Task: estimate the r2SCAN+SOC result for Sn3Ge13 (space group P3m1).
Answer: calculated energy band gap 0.00 eV

Task: estimate the GGA-PBE result for AlTaO4 (space group C2/m, no. 12) (ε_biax = -1.2% in the (001) plane).
Answer: calculated energy band gap 4.25 eV

Task: estimate the GGA-PBEsol result for an atomically thin sheet of PbSe (at the lattice parameters of SnSe).
Answer: calculated energy band gap 1.01 eV

Task: estimate the vdW-DF-cx result for NbAs2 (space group I4/mmm).
Answer: calculated energy band gap 0.00 eV
Experimentally, NbAs2 (C2/m) has a band gap of 0 eV (a metal, no gap).